According to OFR2, V3Mo5 [P4/mmm] has a theoretical band gap of 0.00 eV. According to HSE06 hybrid DFT, ordered In0.8Al0.2As [#119] (in the In4AlP5 lattice) has a mean distance to the nearest neighbour of 2.503 Å and a mean distance from the As site to its 4 nearest neighbours of 2.518 Å. At the rev-vdW-DF2 level, SnInPSe [#156] shows an energy of formation of -0.21 eV/atom. According to DFT (PBEsol), Sr3AsCl3 [#221] has a bulk modulus of 35 GPa. According to HSE06 hybrid DFT, MgLaPd2Ge [#119] (remark: without LO-TO splitting) has a top optical phonon of 275 cm-1. According to TASK, SrPbWO6 [P312] has a theoretical band gap of 2.34 eV. At the rVV10 level, InAlTe3 [Cmc21] shows a theoretical smallest direct gap of 0.414 eV. At the AK13 level, InBiS4 [#13] shows a hole mass (harmonic mean over directions) of 0.365 m_e. At the BLYP level, SrAg2SnSi [#107] shows a density of states within about 0.2 eV of the Fermi level of 0.363 states/eV per atom. At the SG4 level, LaRhH6 [#166] (remark: without LO-TO splitting) shows a top optical phonon of 1939 cm-1. According to HISS, NiAgIn4 [#123] (under 3 GPa pressure) has a volume of 20.7 Å³/atom. At the HSE06 hybrid DFT level, La2OSeF2 [R-3m] shows a lattice constant a of 4.146 Å, a lattice constant c of 44.60 Å, a density of 6.163 g/cm³ and a mean distance to the nearest neighbour of 2.517 Å. When it is measured, a = 4.181, c = 44.782 Å (single crystal, single-crystal X-ray diffraction). According to DFT (PBEsol), AgInAu2Sn2 [#160] has a phonon-limited resistivity at 300 K of 12.9 μΩ cm. At the HSE03 level, Ba2FeO2F2 [#139] (in the Sr2FeO2F2 lattice) (remark: doubtful) shows a theoretical band gap of 1.44 eV. According to PET-OMAD-S (machine-learned potential), rock-salt YN [#225] (+1.5% uniaxial strain parallel to [001]) (remark: without LO-TO splitting) has a top optical phonon of 249 cm-1. According to mBEEF, Y2PtSi [#38] has a volume of 22.3 Å³/atom. At the r2SCAN meta-GGA level, FeAuNi [#107] shows a longitudinal speed of sound in a polycrystal of 4.301 km/s, a transverse speed of sound in a polycrystal of 1.929 km/s and an elastic Debye temperature of 272.1 K. According to HSE06 hybrid DFT, HgInBr [#216] (in the HgInI lattice) has a theoretical band gap of 1.95 eV. At the DFT (PBEsol) level, Zr2CdN [Cmcm] shows a bulk modulus of 137 GPa. According to r2SCAN meta-GGA, TaNi2 [P6/mmm] (on the lattice of MoNi2) has a net moment of 0.00 μB/atom. At the AM05 level, ordered Mg0.5Zn0.5S [#160] shows a volume of 21.0 Å³/atom. According to DFT (PBEsol), TaFeCoSi [#216] has a density of states within about 0.2 eV of the Fermi level of 0.273 states/eV per atom, a mean Fermi velocity of 2.580 10⁵ m/s, a spin polarisation near the Fermi level of 87.04 %, a shear modulus (Hill average) of 84.85 GPa, a Young's modulus (Hill average) of 228.9 GPa and an elastic constant C11 of 332.4 GPa. At the r2SCAN meta-GGA level, HfAu4 [I4/m] shows a lowest optical phonon at the zone centre (negative if imaginary) of 71.36 cm⁻¹. At the optB86b-vdW level, MoN2 [P63/mmc] (+2.4% uniaxial strain along [1-100], other dimensions held) shows an energy relative to the unstrained cell of 8.106 meV/atom and a uniaxial stress, positive in tension of 11.90 GPa.